Calculated properties

Compound & Symmetry & System & Theory & Result & experimental value \\
\hline
(101) IrGe surface & Pnma & - & DFT-r2SCAN & surface formation energy 1.76 J/m2 & - \\
zinc telluride & - & - & r2SCAN+rVV10 & D_calc 5.70 g/cm³; atomisation energy per atom 2.63 eV atom⁻¹ & density 5.641 g/cm³ (sphalerite type, 298 K, X-ray diffraction), cohesive energy 109 kcal/mol \\
Ba4P2O & Cmce & (111) surface & r2SCAN+rVV10 & surface formation energy 0.62 J/m2 & - \\
Y3MnNi8 & R3m & - & DFT-r2SCAN & enthalpy of formation -0.35 eV atom⁻¹ & - \\
dihafnium nitride & P-3m1 & - & DFT-r2SCAN & D_calc 13.25 g/cm³; energy above the lowest-energy combination of other phases -2 meV/atom; atomisation energy per atom 7.20 eV atom⁻¹; density of states at the Fermi energy 0.71 per eV per atom & - \\
Ag4Mg3 & I4/mmm & - & DFT-r2SCAN & volume 17.9 Å3/atom & - \\
(31-2) Nb4TiC4 surface & C2/m & - & the study of adsorption in HSE06 (starting from r2SCAN's structures) & Ead of H using HSE06 -0.874 eV & - \\
Mn5Al & P2/m & - & DFT-r2SCAN & volume 14.2 Å3/atom & - \\
CdSnBi2 & I-42d & - & r2SCAN+rVV10 & volume 37.5 Å3/atom & - \\
Mg4In & I4/m & - & DFT-r2SCAN & enthalpy of formation -0.07 eV atom⁻¹ & - \\
Co10Ge3O16 & R-3m & - & DFT-HSE06 & volume 10.2 Å3/atom & volume 10.18 Å³/atom (295 K, diffraction) \\
Cu7AgSb8F48 & Fm-3m & - & DFT-r2SCAN & shear modulus 12 GPa; modulus of elasticity in tension 34 GPa & - \\
Mg6BaGe2 & P4/mmm & ion: N, by: interstitial, directions: 1 & r2SCAN (on a learned potential's structures, which DFT didn't relax again where its forces were small, with any size correction from that potential's own relaxations) & lowest energy barrier for long-range migration of interstitial N 1.38 eV & - \\
orthorhombic CaTiO3 & Pnma & - & r2SCAN+U+rVV10 & D_calc 4.07 g/cm³; energy above the lowest-energy combination of other phases -40 meV/atom & density 4.1 g/cm³ (293 K) \\
Gd2PI2 & P-3m1 & orbitals: Gd I P & r2SCAN+rVV10 & depth of the highest occupied state below the vacuum level in an isolated layer 4.11 eV; vacuum level offset ΔE_vac between the two sides of an isolated layer 0.00 eV; calculated bulk-to-monolayer band-gap widening 0.00 eV; net magnetic moment per unit area of a freestanding monolayer 0 μB per nm²; E_exf per unit area 14.9 meV/Å^2 & - \\
chalcopyrite cadmium silicon arsenide & - & - & r2SCAN+rVV10 & total magnetic moment per atom 0.00 μ_B/atom & - \\
TcNa3N3 & P21/c & - & DFT-HSE06 & calculated minimum direct energy gap 2.52 eV & - \\
CrB-type SrGe & Cmcm & - & r2SCAN+rVV10 & bulk modulus B0 44 GPa & - \\
Ba3Te4O11 & P-1 & - & r2SCAN+rVV10 & bulk modulus B0 38 GPa & - \\
(110) B3 beryllium selenide surface & - & - & DFT-r2SCAN & surface formation energy 0.57 J/m2 & - \\
Ba2ZnTeO6 & Fm-3m & - & r2SCAN+rVV10 & enthalpy of formation -2.29 eV atom⁻¹ & - \\
CuY4Te3 & Cmmm & - & r2SCAN+rVV10 & volume 27.9 Å3/atom & - \\
β-BiCsS2 & - & - & DFT-r2SCAN & calculated band gap 1.94 eV & band gap 1.43 eV (β, CsSbS2 type) \\
TlSc2P & R-3m & - & r2SCAN+rVV10 & enthalpy of formation -1.04 eV atom⁻¹ & - \\
AlSr3As3 & Cmce & - & r2SCAN+rVV10 & enthalpy of formation -1.28 eV atom⁻¹ & - \\
neighborite (sodium magnesium fluoride) & - & - & r2SCAN+rVV10 & shear modulus 48 GPa; modulus of elasticity in tension 120 GPa & shear modulus 46.7 GPa (single crystal, Brillouin spectroscopy) \\
Tb6FeBi2 & P-62m & (10-10) surface & DFT-r2SCAN & surface formation energy 0.85 J/m2 & - \\
(102) BeMgTe2 surface & I-42d & - & DFT-r2SCAN & ionization potential (IP) 5.76 eV & - \\
CoV3 & Fm-3m & - & DFT-r2SCAN & volume 12.4 Å3/atom & - \\
Sc2AuAgO4 & P-3m1 & - & DD-RSH-CAM with spin-orbit coupling & calculated band gap 2.77 eV & - \\
Hg3Rb2Se4 & Ibam & - & r2SCAN+rVV10 & enthalpy of formation -0.71 eV atom⁻¹ & - \\
Zn9Ni3Tm & C2/m & - & DFT-r2SCAN & volume 13.9 Å3/atom & - \\